Calculated properties

Within GGA-PBE, rock salt scandium monosulfide is found to have a volume of 18 Å^3/atom. In experiments on it, the volume is 17.23 Å³/atom (diffraction). Within LDA, Ti<sub>2</sub>SiGe in Pmma, orthorhombic is found to have a density of states N(E) averaged over approximately E<sub>F</sub> ± 0.2 eV of 0.469 states/eV per atom. SbB3O6 in C2 was studied in GGA-PBEsol (remark: without LO-TO splitting), where its maximum zone-center phonon frequency (no LO-TO splitting) equals 1461 1/cm. Within HSE, a freestanding sheet of Pb<sub>2</sub>SSe (+0.5% in-plane biaxial strain) is found to have a calculated smallest direct gap of 1.844 eV. Within revPBE, thallium arsenic selenide in R3m, rhombohedral is found to have an enthalpy of formation of -0.4 eV/atom. InAlAs<sub>2</sub> in P-4m2, tetragonal (lattice parameters set to InAlP<sub>2</sub> values) was studied in GGA-PBEsol, where its Voigt–Reuss–Hill shear modulus equals 29.23 GPa, its Hill-averaged Young's modulus equals 80.00 GPa, its elastic stiffness constant C<sub>11</sub> equals 151.2 GPa, its elastic stiffness constant C<sub>12</sub> equals 66.27 GPa and its elastic stiffness constant C<sub>13</sub> equals 88.53 GPa. potassium tetrafluorogallate in I-4m2, tetragonal was studied in GGA-PBE, where its bulk modulus K equals 18 GPa. HfZr<sub>3</sub>C<sub>2</sub>N<sub>2</sub> in Cm, monoclinic was studied in LDA, where its density of states N(E) averaged over approximately E<sub>F</sub> ± 0.2 eV equals 0.249 states/eV per atom. Sr3CdIrO6 in R-3c (+1.6% biaxial strain in the (0001) plane) was studied in LDA, where its total magnetic moment per atom equals 0.1 Bohr magnetons per atom. Within GGA-PBE, ScBiAl2O6 in R3 (+1.6% uniaxial strain along [0001]) is found to have a volume of 11 Å^3/atom. Within PET-OMat-S (machine-learned potential), copper(II) sulfide in Fm-3m, cubic is found to have an enthalpy of formation of -0.1 eV/atom. In the lab, CuS (P63/mmc) shows a formation enthalpy of -53.1 kJ/mol (298 K). Within r²SCAN, GaAl<sub>5</sub>N<sub>3</sub>As<sub>3</sub> in P3m1, trigonal is found to have a lowest zone-centre optic mode frequency (negative when imaginary) of 49.93 1/cm. RuCoNi in P3m1, trigonal was studied in PET-OMat-S (machine-learned potential), where its volume equals 12 Å^3/atom. Within GGA-PBEsol, SbTaO4 in Pmn21 (remark: doubtful) is found to have a hole eff. mass (directional harmonic avg.) of 1.950 m_0. Within GGA-PBEsol, anti-Ruddlesden-Popper Sr4Sb2O in I4/mmm is found to have a hole eff. mass (directional harmonic avg.) of 0.260 m_0. ZrNF in F-43m was studied in GGA-PBEsol, where its calculated density equals 6.040 g/cm^3, its average nearest-neighbor distance equals 2.230 Å, its length of lattice vector a equals 5.150 Å and its average distance from the Zr site to its 8 nearest neighbors equals 2.230 Å. Within GGA-PBE, a freestanding sheet of BiSb<sub>3</sub>Te<sub>6</sub> (+1% in-plane biaxial strain) is found to have a CBM depth below vacuum of 4.5 eV. NbMo<sub>2</sub>GeSi<sub>5</sub> in Cm, monoclinic was studied in LDA, where its density of states N(E) averaged over approximately E<sub>F</sub> ± 0.2 eV equals 0.315 states/eV per atom. Within LDA, IrWO<sub>5</sub> in I4mm, tetragonal (remark: doubtful: it includes the strain energy of another functional's geometry) is found to have an enthalpy of formation of -1.4 eV/atom. Within GGA-PBEsol, CsAlSiO4 in P1 is found to have an enthalpy of formation of -2.8 eV/atom. KZnMnF6 in Imma was studied in PBE+U, where its length of lattice vector a equals 7.208 Å, its b-axis lattice constant equals 7.786 Å and its c equals 10.23 Å. Within PET-MAD-S 1.6+D3(BJ) (machine-learned potential), AuInI<sub>4</sub> in C2/m, monoclinic (at 3 GPa) is found to have a volume of 31 Å^3/atom. BN in F-43m (+1.2% uniaxial strain along [110]) was studied in r²SCAN, where its volume equals 6 Å^3/atom. In the lab, unstrained BN (F-43m) shows a volume of 5.91 Å³/atom (diffraction). Within GGA-PBE, antifluorite Na2Se in Fm-3m is found to have a lowest zone-centre optic mode frequency (negative when imaginary) of 154.6 1/cm and an average high-frequency dielectric constant of 3.906. Ti2ZnSn in Pmmm was studied in GGA-PBEsol, where its lowest zone-centre optic mode frequency (negative when imaginary) equals 115.2 1/cm. cubic strontium titanate in Pm-3m, cubic (at 6 GPa) was studied in TPSS, where its electron effective mass equals 0.55 m_0. Measurements on SrTiO3 (Pm-3m) find an electron mass of 1.8 mₑ (roughly, a density-of-states mass, at light doping, below 9 K, from the electronic specific heat, on Nb-doped single crystals). Within GGA-PBE, La<sub>5</sub>Sb<sub>3</sub> in P6<sub>3</sub>/mcm, hexagonal (lattice parameters set to La<sub>5</sub>Pb<sub>3</sub> values) is found to have a density of states N(E) averaged over approximately E<sub>F</sub> ± 0.4 eV of 1.158 states/eV per atom. SnTe2O6 in Pa-3 was studied in AM05, where its calculated smallest direct gap equals 3.419 eV. Ru11Rh in Pmm2 was studied in LDA, where its density of states N(E) averaged over approximately E<sub>F</sub> ± 0.4 eV equals 0.878 states/eV per atom. Sn<sub>2</sub>SiC in Cm, monoclinic was studied in GGA-PBEsol (remark: doubtful: the k-mesh, or the interpolation on it, may be too coarse), where its density of states N(E) averaged over approximately E<sub>F</sub> ± 0.2 eV equals 0.258 states/eV per atom. Within GGA-PBE, Ca<sub>3</sub>SbPO<sub>8</sub> in R3m, rhombohedral (remark: doubtful: it includes the strain energy of another functional's geometry) is found to have an enthalpy of formation of -2.3 eV/atom. Within CHGNet 0.3.0 (machine-learned potential), BaMnO2S in P4/mmm is found to have a volume of 16 Å^3/atom.